Within GW (G₀W₀@PBE), wurtzite GaP [No. 186] is found to have a computed bandgap energy of 2.01 eV. In experiments on GaP (wurtzite, P63mc), the band gap is 2.13 eV (nanostructure, 4 K).
Ge5Si9 [No. 160] (+1.5% uniaxial strain parallel to [0001]) was studied in GGA-PBEsol, where its direction-averaged hole mass m_h (harmonic mean) equals 0.143 m₀.
Within GW (G₀W₀@PBEsol), K3As [No. 225] is found to have a computed bandgap energy of 1.37 eV.
SbTe4 [P4/mcc] was studied in GGA-PBEsol, where its mean atomic volume equals 31.1 Å^3/atom.
Within GGA-PBEsol, LiLu4AlSe8 [F-43m] is found to have a mean atomic volume of 25.2 Å^3/atom.
ReTe2 [No. 205] was studied in PET-OMat-S (machine-learned potential) (remark: doubtful: it includes the strain energy of another functional's geometry), where its formation energy from the elements equals 0.26 eV atom⁻¹.
Within SevenNet-l3i5 (machine-learned potential), InGa2Al3Sb6 [No. 8] (remark: without LO-TO splitting) is found to have a highest optical phonon frequency at Γ of 273 cm-1.
CaMg4Sc [No. 216] was studied in r²SCAN, where its mean atomic volume equals 25.6 Å^3/atom.
Within r²SCAN, ordered Mg0.75Zn0.25O [No. 123] is found to have a static dielectric constant of 12.3.
ordered Ge0.9375Si0.0625 [No. 6] was studied in GFN1-xTB (tight binding), where its mean atomic volume equals 24.2 Å^3/atom.
fluorite-type AuGa2 was studied in PBE+SOC, where its density of states within about 0.2 eV of the Fermi energy equals 0.334 states/eV per atom and its avg. Fermi velocity v_F equals 10.67 10⁵ m/s.
CoTi [No. 221] (P = 6 GPa) was studied in CHGNet 0.3.0 (machine-learned potential), where its mean atomic volume equals 12.8 Å^3/atom.
B2NP [R3m] (-0.8% biaxial strain in the (11-20) plane) was studied in DFT-LDA (remark: without LO-TO splitting), where its highest optical phonon frequency at Γ equals 1034 cm-1.
Within GGA-PBEsol, VTaNb2N4 [P-6m2] (P-6m2 order with 18% unlike pairs) is found to have a mean atomic volume of 10.1 Å^3/atom.
Within rev-vdW-DF2, GeSb2S2Te2 [No. 160] (remark: doubtful: the gap is so narrow that the bands may be crossed or inverted) is found to have a computed bandgap energy of 0.12 eV.
ZrSiC2 [No. 8] was studied in DFT-LDA, where its lattice parameter a equals 27.29 angstrom, its b equals 3.257 angstrom, its lattice parameter c equals 5.471 angstrom, its crystal density equals 4.909 g/cm³, its mean nearest-neighbour (NN) spacing equals 1.949 angstrom and its angle between the a and c axes of the conventional cell equals 94.46 deg.
Within r²SCAN+rVV10, LiSbSe2 [No. 141] (biaxially strained by -0.75% in the (100) plane) is found to have a computed bandgap energy of 0.00 eV.
WMo3S6Se2 [Pm] (-1% uniaxial strain along [010]) was studied in PBE+D3(BJ) (remark: doubtful), where its electron effective mass m* equals 0.64 m₀.
Nb2CN [No. 123] was studied in vdW-DF-cx, where its density of states within about 0.4 eV of the Fermi energy equals 0.413 states/eV per atom.
Re4S3Se3Te2 [P3m1] was studied in DFT-LDA, where its density of states within about 0.4 eV of the Fermi energy equals 0.825 states/eV per atom, its largest on-site spin moment equals 0.000 μB and its DOS spin polarization near E_F equals 0.66 %.
Within DFT-LDA, SbNbBi2I2 [No. 187] is found to have a mean atomic volume of 28.0 Å^3/atom.
Within PBE+SOC, CsCdI2Br [Fmmm] is found to have a total-energy difference E − E(ordered Pmmm) of 13.84 meV atom⁻¹.
Within PET-OMat-S (machine-learned potential), Mn2CoNi [No. 47] (remark: not the ground state) is found to have a mean atomic volume of 10.6 Å^3/atom.
Within PET-OMat-S (machine-learned potential), Fe3Ni2 [No. 123] (biaxially strained by -2.4% in the (001) plane) is found to have a strain energy E_s of 9.937 meV atom⁻¹ and an average in-plane normal stress (+ tensile, − compressive) of -5.037 GPa.